{"compound": "O6Si2Ti", "space_group": "#21", "system": "at 3 GPa", "method": "HSE06 hybrid DFT", "calculated bandgap [eV]": 5.97}
{"compound": "copper tungsten sulfide", "system": "isolated sheet, uniaxial ΔL/L0 = +2% along the in-plane direction orthogonal to a shortest lattice vector", "method": "PW91+U", "calculated bandgap [eV]": 1.70}
{"compound": "Al4PAsSb2", "space_group": "P1", "system": "on the lattice of Ga4PAsSb2", "method": "DFT-LDA", "calculated bandgap [eV]": 0.64}
{"compound": "MgGaAlO4", "space_group": "Imma", "method": "DFT-LDA", "calculated bandgap [eV]": 3.98}
{"compound": "PSe3Sn", "space_group": "#14", "method": "HSE06@PBE", "calculated bandgap [eV]": 1.91, "experiment": "band gap 1.73 eV (single crystal)"}
{"compound": "aluminium sulfide", "space_group": "#148", "system": "at the lattice parameters of Cr2S3", "method": "PW91", "calculated bandgap [eV]": 1.82, "experiment": "unstrained Al2S3 (wurtzite): band gap 4.1 eV (298 K)"}
{"compound": "AlIn2P3", "space_group": "#156", "method": "GW (G0W0 from LDA)", "calculated bandgap [eV]": 1.85}
{"compound": "MoS8W3", "space_group": "#187", "method": "GW (G0W0 from PBEsol)", "calculated bandgap [eV]": 1.34, "experiment": "Mo0.25W0.75S2 (alloy, P63/mmc): optical gap 1.9 eV (1 layer, reflectance contrast at room temperature)"}
{"compound": "Hg2Te3Zn", "space_group": "#5", "system": "+1% equibiaxial strain in (001)", "method": "PBE0@PBE", "calculated bandgap [eV]": 1.80}
{"compound": "Al5As6In", "space_group": "#156", "system": "under +3.6% shear between [1-100] and [11-20]", "method": "DFT (PBEsol)", "calculated bandgap [eV]": 0.68}
{"compound": "CaO6SrZr2", "space_group": "#123", "method": "DFT (PBEsol)", "calculated bandgap [eV]": 3.28}
{"compound": "6H-silicon carbide", "system": "initial space group P63mc", "method": "HSE06 hybrid DFT", "calculated bandgap [eV]": 2.96, "experiment": "band gap 3.0 eV (6H, 300 K)"}
{"compound": "corundum-type Mg4O9Ta2", "method": "HSE06 hybrid DFT", "calculated bandgap [eV]": 5.90}
{"compound": "MoReS4", "system": "isolated sheet", "method": "HSE06@PBE", "calculated bandgap [eV]": 0.96}
{"compound": "Br2K2P2Zn3", "space_group": "#46", "system": "under +4.5% shear between [001] and [100]", "method": "HSE06@PBE", "calculated bandgap [eV]": 2.96}
{"compound": "Mo2CuAl5", "space_group": "P4/mmm", "method": "DFT (PBE)", "calculated bandgap [eV]": 0.00}
{"compound": "Ga2In2Se3Te", "system": "isolated sheet, +0.75% in-plane biaxial strain", "method": "DFT (PBEsol)", "calculated bandgap [eV]": 1.10}
{"compound": "GaInO6Sc2", "space_group": "#187", "system": "at 6 GPa", "method": "HSEsol", "calculated bandgap [eV]": 4.12}
{"compound": "TiW", "space_group": "Cmmm", "system": "+2.4% uniaxial strain along [001]", "method": "r2SCAN meta-GGA", "calculated bandgap [eV]": 0.00}
{"compound": "BInSb2", "space_group": "#115", "system": "+2% equibiaxial strain in (100)", "method": "DFT (PBEsol)", "calculated bandgap [eV]": 0.00}
{"compound": "Mo4S3Se5", "space_group": "#8", "method": "HSE06 hybrid DFT", "calculated bandgap [eV]": 1.41}
{"compound": "Ag2GePbSe4", "space_group": "#40", "method": "HSE06@PBE", "calculated bandgap [eV]": 1.67}
{"compound": "As2Br2GaTa", "space_group": "#6", "system": "at 1.5 GPa", "method": "r²SCAN+rVV10", "calculated bandgap [eV]": 0.45}
{"compound": "Ag3Cu3Sn2", "space_group": "#6", "system": "+2% [001] uniaxial strain", "method": "LAK", "calculated bandgap [eV]": 0.00}